DFT results

Crystal & Symmetry & System & measured & Method & Remark & Result \\
\hline
L10 CoPt & P4/mmm, No. 123 & uniaxial [001] strain of +1%, laterally clamped & CoPt (P4/mmm): ordered moment 1.7 μB (for Co, on a powder) & DFT-PBEsol & - & density of states N(E) averaged over approximately E$_{F}$ ± 0.2 eV 1.084 states/eV per atom; Fermi-surface average of v$_{F}$ 3.847 10⁵ m/s; near-E$_{F}$ spin polarization -62.65 %; largest local magnetic moment (spin contribution) 1.851 μ_B; E$_{strain}$ 1.308 meV per atom; applied uniaxial stress (σ > 0 for tension) 3.429 GPa \\
LaNiAs$_{2}$ & P4/nmm, No. 129 & biaxially strained by +2% in the (001) plane & - & HISS+SOC & - & density of states N(E) averaged over approximately E$_{F}$ ± 0.2 eV 0.355 states/eV per atom; E$_{strain}$ 8.362 meV per atom; mean in-plane stress σ$_{∥}$ (positive = tensile) 3.092 GPa \\
Ta$_{2}$NbRu$_{3}$ & P4/mmm, No. 123 & - & - & DFT (LDA) & - & density of states N(E) averaged over approximately E$_{F}$ ± 0.2 eV 0.724 states/eV per atom \\
LaFeSi & P4/nmm & -1.5% biaxial strain in the (100) plane & - & DFT-HSE06 & - & density of states N(E) averaged over approximately E$_{F}$ ± 0.2 eV 0.757 states/eV per atom; E$_{strain}$ 3.346 meV per atom; mean in-plane stress σ$_{∥}$ (positive = tensile) -1.780 GPa \\
Cu$_{5}$Ge & R32, No. 155 & - & - & vdW-DF3-opt2 & - & density of states N(E) averaged over approximately E$_{F}$ ± 0.2 eV 0.276 states/eV per atom \\
D019 WCo$_{3}$ & P6$_{3}$/mmc, No. 194 & - & - & HSEsol & - & density of states N(E) averaged over approximately E$_{F}$ ± 0.2 eV 0.223 states/eV per atom; near-E$_{F}$ spin polarization -15.60 %; largest local magnetic moment (spin contribution) 1.116 μ_B \\
In$_{2}$Te & P6$_{3}$/mmc, No. 194 & - & - & DFT-HSE06 & - & density of states N(E) averaged over approximately E$_{F}$ ± 0.2 eV 0.196 states/eV per atom \\
SnSc2Te4 & R-3m & - & - & rev-vdW-DF2 & - & density of states N(E) averaged over approximately E$_{F}$ ± 0.2 eV 0.896 states/eV per atom; energy difference ΔE with respect to the I$\bar{4}$m2 phase 493.1 meV per atom \\
Co$_{2}$NiAl$_{5}$ & I4mm, No. 107 & uniaxial [100] strain of -1.2% & - & DFT-r2SCAN & - & density of states N(E) averaged over approximately E$_{F}$ ± 0.2 eV 0.531 states/eV per atom; E$_{strain}$ 0.498 meV per atom; applied uniaxial stress (σ > 0 for tension) -0.927 GPa \\
Zr$_{8}$OsRu & P$\bar{1}$, No. 2 & uniaxial [001] strain of -1.6% & - & DFT-HSE06 & - & density of states N(E) averaged over approximately E$_{F}$ ± 0.2 eV 0.812 states/eV per atom; E$_{strain}$ 3.225 meV per atom; applied uniaxial stress (σ > 0 for tension) -3.321 GPa \\
Ga$_{3}$AlBSb$_{5}$ & R3m, No. 160 & - & - & DFT (LDA) & - & density of states N(E) averaged over approximately E$_{F}$ ± 0.2 eV 0.030 states/eV per atom \\
HfZr$_{4}$CN$_{4}$ & R3m, No. 160 & - & - & DFT-r2SCAN & - & density of states N(E) averaged over approximately E$_{F}$ ± 0.2 eV 0.305 states/eV per atom \\
Mo$_{3}$SiC & Cmcm, No. 63 & using the Ta$_{3}$SiC cell parameters & - & rVV10 & - & density of states N(E) averaged over approximately E$_{F}$ ± 0.2 eV 0.786 states/eV per atom \\
ZrTe$_{2}$ & P6$_{3}$mc, No. 186 & uniaxial [11$\bar{2}$0] strain of +1.2% & - & rev-vdW-DF2 & - & density of states N(E) averaged over approximately E$_{F}$ ± 0.2 eV 0.341 states/eV per atom; E$_{strain}$ 0.787 meV per atom; applied uniaxial stress (σ > 0 for tension) 0.690 GPa \\
Ca$_{3}$Ag$_{2}$Ga & P4/mmm, No. 123 & - & - & WC & - & density of states N(E) averaged over approximately E$_{F}$ ± 0.2 eV 0.617 states/eV per atom \\
VFeIr$_{2}$ & Pmmm, No. 47 & - & - & PBEsol+SOC & - & density of states N(E) averaged over approximately E$_{F}$ ± 0.2 eV 1.059 states/eV per atom; largest local magnetic moment (spin contribution) 2.563 μ_B; magnitude of the largest atomic orbital magnetic moment 0.096 μ_B \\
AuCu$_{2}$AsSe$_{4}$ & P$\bar{4}$2m, No. 111 & - & - & DFT-HSE06 & - & density of states N(E) averaged over approximately E$_{F}$ ± 0.2 eV 0.465 states/eV per atom \\
LaIrCu & Imma, No. 74 & - & - & DFT-PBEsol & - & density of states N(E) averaged over approximately E$_{F}$ ± 0.2 eV 0.495 states/eV per atom \\
fluorite-type PtSn$_{2}$ & - & biaxially strained by +0.75% in the (111) plane & - & MS1 & - & density of states N(E) averaged over approximately E$_{F}$ ± 0.2 eV 0.320 states/eV per atom; Fermi-surface average of v$_{F}$ 9.001 10⁵ m/s; E$_{strain}$ 1.278 meV per atom; mean in-plane stress σ$_{∥}$ (positive = tensile) 1.285 GPa \\
NpN & P6$_{3}$mc, No. 186 & - & - & DFT-PBEsol & - & density of states N(E) averaged over approximately E$_{F}$ ± 0.2 eV 2.304 states/eV per atom; Fermi-surface average of v$_{F}$ 0.515 10⁵ m/s; near-E$_{F}$ spin polarization 96.89 %; arithmetic mean of the Voigt and Reuss shear moduli 20.35 GPa; Young's modulus E in the Hill approximation 58.23 GPa; ΔE relative to the B1 phase 380.4 meV per atom \\
Nb$_{2}$Fe$_{3}$Co & R$\bar{3}$m, No. 166 & - & - & DFT-PBEsol & - & density of states N(E) averaged over approximately E$_{F}$ ± 0.2 eV 1.276 states/eV per atom; near-E$_{F}$ spin polarization 2.52 %; largest local magnetic moment (spin contribution) 1.172 μ_B \\
MgSe$_{2}$ & P$\bar{3}$m1, No. 164 & - & - & DFT-r2SCAN & doubtful & density of states N(E) averaged over approximately E$_{F}$ ± 0.2 eV 0.606 states/eV per atom \\
HfGe$_{3}$ & Cmcm, No. 63 & - & - & DFT-PBEsol & - & density of states N(E) averaged over approximately E$_{F}$ ± 0.2 eV 0.279 states/eV per atom \\
Mg$_{3}$Pd$_{4}$Hg$_{2}$ & P$\bar{3}$m1, No. 164 & - & - & HSE12s+SOC & - & density of states N(E) averaged over approximately E$_{F}$ ± 0.2 eV 0.285 states/eV per atom \\
Ta3NiGe2Si2 & Pmm2 & - & - & rev-vdW-DF2 & - & density of states N(E) averaged over approximately E$_{F}$ ± 0.2 eV 0.384 states/eV per atom \\
Hf2Rh & I4/mmm & - & - & optB86b-vdW & - & density of states N(E) averaged over approximately E$_{F}$ ± 0.2 eV 0.731 states/eV per atom; Fermi-surface average of v$_{F}$ 3.664 10⁵ m/s \\
PtLi$_{8}$ & I4/mmm, No. 139 & - & - & DFT (LDA) & - & density of states N(E) averaged over approximately E$_{F}$ ± 0.2 eV 0.408 states/eV per atom \\
TaNb$_{3}$Ni$_{2}$Si$_{4}$ & Cm, No. 8 & - & - & DFT-HSE06 & - & density of states N(E) averaged over approximately E$_{F}$ ± 0.2 eV 0.173 states/eV per atom \\
CaNiO$_{2}$ & P4/mmm, No. 123 & - & - & DFT-r2SCAN & - & density of states N(E) averaged over approximately E$_{F}$ ± 0.2 eV 0.480 states/eV per atom; Fermi-surface average of v$_{F}$ 2.477 10⁵ m/s; near-E$_{F}$ spin polarization -56.57 %; largest local magnetic moment (spin contribution) 0.550 μ_B \\
Pd$_{3}$Si$_{4}$ & C2/m, No. 12 & biaxially strained by -1% in the (001) plane & - & N12 & - & density of states N(E) averaged over approximately E$_{F}$ ± 0.2 eV 0.335 states/eV per atom \\
SrLaZn2Si2 & P-3m1 & +2.25% biaxial strain in the (0001) plane, other dimensions held & - & DFT-r2SCAN & - & density of states N(E) averaged over approximately E$_{F}$ ± 0.2 eV 0.375 states/eV per atom; E$_{strain}$ 12.59 meV per atom; mean in-plane stress σ$_{∥}$ (positive = tensile) 3.800 GPa \\
Hf$_{2}$VS$_{6}$ & R$\bar{3}$, No. 148 & under 2 GPa pressure & - & vdW-DF2 & doubtful & density of states N(E) averaged over approximately E$_{F}$ ± 0.2 eV 0.502 states/eV per atom \\